Within HSE06@PBE, ordered Cd0.25Zn0.75Te [P-43m, no. 215] is found to have a theoretical band gap of 1.90 eV.
MgCoGeO4 [Imma, no. 74] was studied in DFT-LDA (remark: doubtful: it includes the strain energy of another functional's geometry), where its formation energy equals -2.03 eV per atom.
Within DFT (PBEsol), Hf2Ti2AlN3 [P-3m1] (+0.75% biaxial strain in the (0001) plane) is found to have a strain normal to the (0001) plane of -0.495 %.
SbSeI [Pnma, no. 62] (uniaxial [100] strain of +0.5%) was studied in PBEsol+D3(BJ), where its mean electron effective mass equals 0.24 electron masses.
PbMoS2Se2 [Cm] was studied in rev-vdW-DF2, where its density of states within about 0.2 eV of the Fermi level equals 0.434 states/eV per atom.
WMo2VTe8 [Pmm2] was studied in DFT-LDA, where its formation energy equals -0.26 eV per atom.
Within DFT (PBEsol), Ti3AlC2 [P6_3/mmc, no. 194] is found to have a volume of 12.4 Å³ per atom.
BiBPAs [R3m, no. 160] was studied in PBE+D3, where its density of states at the Fermi level equals 0.360 states/eV per atom.
TiReSe4 [P-6m2, no. 187] was studied in r²SCAN+rVV10 (remark: doubtful: it includes the strain energy of another functional's geometry), where its formation energy equals -0.67 eV per atom.
Within DFT-LDA, SnGe2Si3N8 [C2, no. 5] (-2.4% biaxial strain in (001), no Poisson relaxation) is found to have a theoretical smallest direct gap of 2.763 eV.
RbCdSb [P4/nmm, no. 129] was studied in DFT-LDA (remark: without LO-TO splitting), where its highest zone-center phonon frequency equals 151 cm⁻¹.
Within DFT (PBEsol), YAl3N4 [Pm, no. 6] is found to have a formation energy of -1.57 eV per atom.
TaCuS2 [P6_3mc, no. 186] (+1.5% equibiaxial strain in (0001)) was studied in DFT (PBE), where its volume equals 16.8 Å³ per atom.
Within DFT (PBEsol), TaNbAl6 [C2/m] (+1.2% biaxial strain in the (001) plane) is found to have a lattice constant a of 9.466 Å, a lattice constant b of 11.61 Å, a lattice constant c of 7.624 Å, a density of 5.691 g/cm³, a mean distance to the nearest neighbour of 2.714 Å and a shortest distance from Al to its first shell of neighbours of 2.712 Å.
Within r2SCAN meta-GGA, RuCoPdSi6 [P3m1, no. 156] is found to have a density of states within about 0.2 eV of the Fermi level of 0.314 states/eV per atom.
Within PBE+D3, CdHgSSe [R3m, no. 160] is found to have a theoretical band gap of 0.00 eV.
cubic PbHfO3 [Pm-3m, no. 221] (initialized in Pm-3m symmetry) was studied in r2SCAN meta-GGA, where its formation energy equals -2.85 eV per atom.
Experimentally, CoPd (phase not stated) has an ordered moment of 1.97 μB (for Co, neutron diffraction). Within AM05, CoPd [P3m1] is found to have a density of states within about 0.2 eV of the Fermi level of 0.933 states/eV per atom, a spin polarisation near the Fermi level of -67.65 % and a largest spin moment on one atom of 1.914 μB.
ordered Sc0.75Al0.25N [I4/mmm, no. 139] (+0.5% equibiaxial strain in (001)) was studied in r2SCAN meta-GGA, where its volume equals 10.8 Å³ per atom.
Within MACE-MPA-0 (machine-learned potential), CdGa2SnO6 [P-6m2, no. 187] (remark: without LO-TO splitting) is found to have a highest zone-center phonon frequency of 642 cm⁻¹.
ordered Ga0.5Al0.5N [P3m1, no. 156] was studied in PBE+D3(BJ), where its mean electron effective mass equals 0.25 electron masses.
Al4P2AsSb [Cm, no. 8] was studied in PBE+D3, where its formation energy equals -0.44 eV per atom.
Within DFT (PBE), WGePt [I4mm] is found to have a density of states within about 0.2 eV of the Fermi level of 0.581 states/eV per atom and a mean Fermi velocity of 4.130 10⁵ m/s.
Within GFN1-xTB (tight binding), ordered Ge0.25Si0.75 [Pmm2, no. 25] (2 GPa) (remark: doubtful: the gap is so narrow that the bands may be inverted) is found to have a mean electron effective mass of 0.32 electron masses.
Within AM05, CoNiGeSi [Pmm2, no. 25] is found to have a density of states within about 0.2 eV of the Fermi level of 0.522 states/eV per atom and a mean Fermi velocity of 3.137 10⁵ m/s.
Within DFT (PBEsol), a two-dimensional crystal of WReS4 is found to have a work function of 4.39 eV.
As measured, GeSe (Pnma) has a volume of 22.57 Å³/atom (diffraction). GeSe [Ibam, no. 72] was studied in rev-vdW-DF2, where its volume equals 24.3 Å³ per atom.
Measurements on HfSiO4 (amorphous) find a band gap of 6.0 eV. Within DFT (PBEsol), HfSiO4 [Cmmm, no. 65] is found to have a theoretical band gap of 1.62 eV.
Within GW (G₀W₀@PBEsol), rhombohedral KNbO3 [R3m, no. 160] is found to have a theoretical smallest direct gap of 5.115 eV.
Bi4SbO4Br [C2/m] was studied in DFT (PBE), where its density of states within about 0.2 eV of the Fermi level equals 0.079 states/eV per atom.
Within DFT-LDA, orthorhombic CsPbBr3 [Pnma, no. 62] is found to have a mean electron effective mass of 0.59 electron masses.
Within r²SCAN+rVV10, WVS4 [P-6m2, no. 187] (+3% equibiaxial strain in (10-10)) is found to have a density of states within about 0.2 eV of the Fermi level of 0.123 states/eV per atom, a spin polarisation near the Fermi level of -54.77 % and a largest spin moment on one atom of 0.877 μB.